Calculated properties

We ran r²SCAN on Hf substituting for vanadium in Ag2VPO6 (C2/m) (1/4 substitution) and found that its net μ_spin per cell is 0.999 μB and its maximum local spin moment is 0.340 μB.

When the NbAu2Zn3 (101) surface (P4/mmm) (11.1-Å-thick slab) is calculated with SOGGA, the workfunction is 4.70 eV.

When the Au2Ag (100) surface (Pnma) (11.6-Å-thick slab) is calculated with r²SCAN (remark: doubtful: the k-mesh, or the interpolation on it, may be too coarse), the workfunction is 4.61 eV.

We ran GGA-PBEsol on a (010)-oriented slab of Ni5Si (thickness ≈ 11 Å) and found that its calculated band gap is 0.00 eV.

When BaZnInGa2 (Imm2) is calculated with PET-OMAD-S (machine-learned potential), the B0 is 47 GPa.

We ran PBEsol+D3(BJ) on La3Au3As2PH3 (R3) and found that its calculated band gap is 0.00 eV.

When the RuPdAs (110) surface (F-43m) (6.1-Å-thick slab) is calculated with HSE, the workfunction is 4.92 eV.

We ran BEEF-vdW on Ge substituting for Ga in KGaPo2 (I4/mcm) (1/8 substitution) (remark: doubtful) and found that its net μ_spin per cell is 0.489 μB and its maximum local spin moment is 0.040 μB.

When the disilicon carbide (100) surface (I-4m2) (4.9-Å-thick slab) is calculated with MS0, the workfunction is 5.14 eV.

When Se substituting for Sb in Ca3NSb (P63/mmc) (1 in 6) is calculated with GGA-PBEsol, the calculated largest energy gap near the Fermi level is 0.682 eV and the calculated HOMO-LUMO gap is 0.000 eV.

We ran optB88-vdW on the IrCu3 (10-10) surface (P63/mmc) (9.0-Å-thick slab) and found that its workfunction is 5.12 eV.

When Ta substituting for Nb in Nb2Mn3Ge (P63/mmc) (1/12 substitution) is calculated with GGA-PBEsol, the density of states N(E) averaged over approximately EF ± 0.4 eV is 1.062 states/eV per atom, the spin polarization P close to the Fermi level is 46.36 %, the net μ_spin per cell is 16.59 μB and the maximum local spin moment is 1.062 μB.

We ran PET-OMat-S (machine-learned potential) on FeNi5 (P4/mmm) and found that its GH is 88.71 GPa, its polycrystalline Young's modulus (Hill) is 229.3 GPa, its c11 is 339.3 GPa, its c12 is 64.19 GPa, its c13 is 146.3 GPa and its c33 is 265.6 GPa.

When a neutral P vacancy in Ru3P2 (P-3m1) (P-rich environment, 30 atoms per supercell) is calculated with HSE (remark: doubtful: it includes the strain energy of another functional's geometry), the formation energy is 5.52 eV.

We ran r2SCAN-L on UNi4Pt (R3m) (remark: doubtful: it includes the strain energy of another functional's geometry) and found that its enthalpy of formation is -0.31 eV atom⁻¹.

When HfBi3 (Cmcm) is calculated with GGA-PBEsol, the density of states N(E) averaged over approximately EF ± 0.4 eV is 0.546 states/eV per atom, the GH is 31.40 GPa, the polycrystalline Young's modulus (Hill) is 81.79 GPa, the Poisson's ratio νH in the Hill approximation is 0.302, the polycrystalline longitudinal sound velocity is 2.995 km s⁻¹ and the polycrystalline transverse sound velocity is 1.594 km s⁻¹.

We ran r²SCAN on a (010)-oriented slab of K2N2Cl (around 8 Å in thickness, indices relative to the ordered structure's axes, outermost K exchanged for Na) and found that its workfunction is 1.85 eV.

We ran WC on the (11-20) surface of SrCu2Se2 (P-3m1) (6.2 Å film) and found that its conduction band minimum below the vacuum level is 2.84 eV.

When the thallium hexafluorogermanate (11-20) surface (P-3m1) (5.8-Å-thick slab) is calculated with DFT-LDA, the conduction band minimum below the vacuum level is 2.72 eV.

When Ge substituting for Al (11-fold site) in ε-Fe5Al8 (1/16 substitution) is calculated with HSEsol, the density of states N(E) averaged over approximately EF ± 0.4 eV is 0.302 states/eV per atom, the spin polarization P close to the Fermi level is -13.80 %, the net μ_spin per cell is 20.64 μB and the maximum local spin moment is 2.776 μB.

We ran SevenNet-l3i5 (machine-learned potential) on Hf3Co2NiSi3 (P3m1) and found that its enthalpy of formation is -0.51 eV atom⁻¹.

When Fe substituting for Mn (site 1 of 2) in MgMn5O8 (I-4m2) (1/10 substitution) is calculated with SCAN+rVV10 (remark: not the ground state), the net μ_spin per cell is 41 μB and the maximum local spin moment is 4.431 μB.

When the Rb4Hg2O (110) surface (C2/m) (4.1-Å-thick slab) is calculated with r²SCAN, the surface energy γ is 0.22 J/m².

We ran GGA-PBEsol on the Ti3Ni3GeSi2 (10-10) surface (P-62m) (10.5-Å-thick slab) and found that its density of states N(E) averaged over approximately EF ± 0.2 eV is 0.764 states/eV per atom.

We ran HSE on ordered In0.4Al0.6P0.4As0.6 (Cm) and found that its calculated largest energy gap near the Fermi level is 2.010 eV and its calculated HOMO-LUMO gap is 2.010 eV.

When Co substituting for Cu in Cu2MnSiSe4 (Pmn21) (1/8 substitution) is calculated with GGA-PBEsol, the net μ_spin per cell is 22 μB and the maximum local spin moment is 4.146 μB.

When the (100) surface of Au3Cu (I4/mmm) (9.9 Å film) is calculated with DFT-LDA (remark: doubtful: it includes the strain energy of another functional's geometry), the surface energy γ is 1.77 J/m².

When ScTaCr4 (F-43m) is calculated with WC, the density of states N(E) averaged over approximately EF ± 0.4 eV is 0.670 states/eV per atom.

When Ti4N3 (I4/mmm) is calculated with N12, the density of states N(E) averaged over approximately EF ± 0.4 eV is 0.567 states/eV per atom.

We ran PBEsol+D3(BJ) on the KZnP (11-20) surface (P63/mmc) (8.1-Å-thick slab) and found that its E_vac − E_VBM is 3.65 eV.

When the (10-10) surface of GaAl2N3 (P31m) (14.1 Å film) is calculated with sX-LDA, the calculated band gap is 3.51 eV. In experiments on GaAl2N3 (alloy, P63mc), the band gap is 4.87 eV (film, optical transmittance and reflectance).

We ran GGA-PBEsol on ordered Zr2.5Ti0.5Pd5 (I4mm) and found that its enthalpy of formation is -0.73 eV atom⁻¹.